{"compound": "CsTlF3", "space_group": "Fm-3m", "method": "LDA", "calculated E_g^dir [eV]": 2.558}
{"compound": "Hf3TiN4", "space_group": "Pm-3m", "method": "LDA", "average DOS within approximately ±0.2 eV of the Fermi level [states/eV per atom]": 0.374}
{"compound": "trigonal MgZnO2", "space_group": "P3m1", "system": "P3m1 ordering, 50% unlike pairs", "method": "SevenNet-0 (machine-learned potential)", "relative energy vs. the P3m1 ordering with 17% heteroatomic pairs [meV per atom]": -5.806}
{"compound": "tetragonal MgZn3O4", "space_group": "I-42m", "system": "ε_biax = -1.5% in the (001) plane", "method": "rigid-ion Morse (force field)", "V/N [Å^3/atom]": 12}
{"compound": "GeSb2Te4", "space_group": "R-3m", "system": "+1% biaxial strain in the (0001) plane", "method": "PBE", "remark": "doubtful", "average DOS within approximately ±0.2 eV of the Fermi level [states/eV per atom]": 0.353}
{"compound": "LiLu4Co", "space_group": "F-43m", "method": "PBE", "total magnetic moment per atom [μB per atom]": 0.0}
{"compound": "rhombohedral GaAl3P3As", "space_group": "R3m", "system": "-1.2% [0001] uniaxial strain", "method": "LDA", "calculated E_g^dir [eV]": 1.641}
{"compound": "rhombohedral CdRuP2", "space_group": "R3m", "method": "PBEsol", "V/N [Å^3/atom]": 20}
{"compound": "rhombohedral Bi2FeAlO6", "space_group": "R3", "method": "PBEsol", "remark": "not the ground state", "V/N [Å^3/atom]": 12}
{"compound": "rhombohedral ZnCdGeSiO6", "space_group": "R3", "method": "r²SCAN+rVV10", "m_e* [m_0]": 0.28}
{"compound": "orthorhombic Mg4SSeTe2", "space_group": "Aem2", "method": "PBE0@PBE", "calculated energy band gap [eV]": 3.7}
{"compound": "rhombohedral In3AlP2As2", "space_group": "R3m", "method": "PET-OMAD-S (machine-learned potential)", "V/N [Å^3/atom]": 25}
{"compound": "SnSi4C5", "space_group": "P3m1", "method": "PBE", "remark": "without LO-TO splitting", "highest-frequency Γ mode without LO–TO splitting [cm⁻¹]": 905}
{"compound": "orthorhombic ZrGe2O6", "space_group": "C222", "method": "PBEsol", "m_e* [m_0]": 0.83}
{"compound": "Ca2In2O5", "space_group": "Ima2", "system": "-0.5% biaxial strain in the (001) plane", "method": "MACE-MPA-0 (machine-learned potential)", "V/N [Å^3/atom]": 15}
{"compound": "ZrSnSe4", "system": "2D sheet", "method": "PBEsol", "mean nearest-neighbor separation [Å]": 2.685, "thickness t measured between outermost atomic centres [Å]": 3.198, "unit cell dimension a [Å]": 3.716, "b lattice parameter [Å]": 6.686, "average of the 6 shortest interatomic distances from the Zr site [Å]": 2.688}
{"compound": "monoclinic Sc4YInN6", "space_group": "Pm", "method": "LDA", "remark": "doubtful: it includes the strain energy of another functional's geometry", "formation energy [eV atom⁻¹]": -1.8}
{"compound": "orthorhombic InAgO", "space_group": "Pma2", "method": "rev-vdW-DF2", "unit cell dimension a [Å]": 6.897, "b lattice parameter [Å]": 4.018, "length of lattice vector c [Å]": 8.273, "density ρ [g cm⁻³]": 6.915, "mean nearest-neighbor separation [Å]": 2.150, "smallest first-neighbour distance of indium [Å]": 2.164}
{"compound": "ZrPtS4", "space_group": "P-3m1", "method": "LDA", "calculated E_g^dir [eV]": 0.956}
{"compound": "trigonal CuScO2", "space_group": "P3m1", "system": "pressurized to 4 GPa", "method": "PBEsol+U", "remark": "doubtful: the gap is so narrow that the bands may be crossed or inverted", "calculated E_g^dir [eV]": 0.265, "experiment": "CuScO2 (3-layer polytype, R-3m) at ambient pressure: optical gap = 3.88 eV (powder, UV-vis absorption spectra)"}
{"compound": "Nb2MoWS8", "system": "2D sheet, biaxial in-plane strain ε = -0.5%", "method": "PBE", "mean nearest-neighbor separation [Å]": 2.436, "thickness t measured between outermost atomic centres [Å]": 3.173, "smallest first-neighbour distance of tungsten [Å]": 2.422, "distance from W to its farthest first-shell neighbor [Å]": 2.425}
{"compound": "Sn2CGe", "space_group": "Pm", "system": "at 3 GPa", "method": "PW91", "remark": "doubtful", "average DOS within approximately ±0.2 eV of the Fermi level [states/eV per atom]": 0.360}
{"compound": "tetragonal In5P4As", "space_group": "I-4m2", "system": "+1.5% biaxial strain in (001), no Poisson relaxation", "method": "PBE", "strain energy per atom [meV per atom]": 4.597, "mean in-plane stress σ_∥ (positive = tensile) [GPa]": 1.772}
{"compound": "cubic TiO2", "space_group": "Fd-3m", "system": "+2.4% biaxial strain in (001), no Poisson relaxation", "method": "GFN1-xTB (tight binding)", "m_e* [m_0]": 1.90, "experiment": "unstrained TiO2 (anatase, I41/amd): electron mass = 1 m_e (single crystal)"}
{"compound": "CdNiTiTe4", "system": "2D sheet", "method": "PBEsol", "remark": "doubtful", "WF [eV]": 4.7}
{"compound": "wurtzite BN", "system": "ε_biax = +1.6% in the (11-20) plane", "method": "GFN1-xTB (tight binding)", "calculated E_g^dir [eV]": 9.005, "experiment": "BN (hexagonal layered, P63/mmc): smallest direct gap = 6.36 eV (film, 300 K, photocurrent excitation spectroscopy)"}
{"compound": "monoclinic SnSSe", "space_group": "Cm", "method": "r²SCAN+rVV10", "calculated E_g^dir [eV]": 1.032}
{"compound": "tetragonal Nb2Zr2N3", "space_group": "I4/mmm", "system": "+1.2% [110] uniaxial strain", "method": "PET-OMat-S (machine-learned potential)", "V/N [Å^3/atom]": 13}
{"compound": "rock salt RbH", "space_group": "Fm-3m", "method": "vdW-DF-cx", "calculated energy band gap [eV]": 2.9, "experiment": "optical gap = 4.91 eV (at an unstated temperature, by optical transmission)"}
{"compound": "hexagonal BaBPF10", "space_group": "P-62m", "system": "ε_biax = +1.5% in the (0001) plane", "method": "PBE", "strain energy per atom [meV per atom]": 0.586, "mean in-plane stress σ_∥ (positive = tensile) [GPa]": 0.505}
{"compound": "tetragonal Pb4SnSe5", "space_group": "I4/mmm", "method": "MS2", "calculated energy band gap [eV]": 0.0}
{"compound": "trigonal Ge7SiC8", "space_group": "P3m1", "method": "rev-vdW-DF2", "average DOS within approximately ±0.4 eV of the Fermi level [states/eV per atom]": 0.172}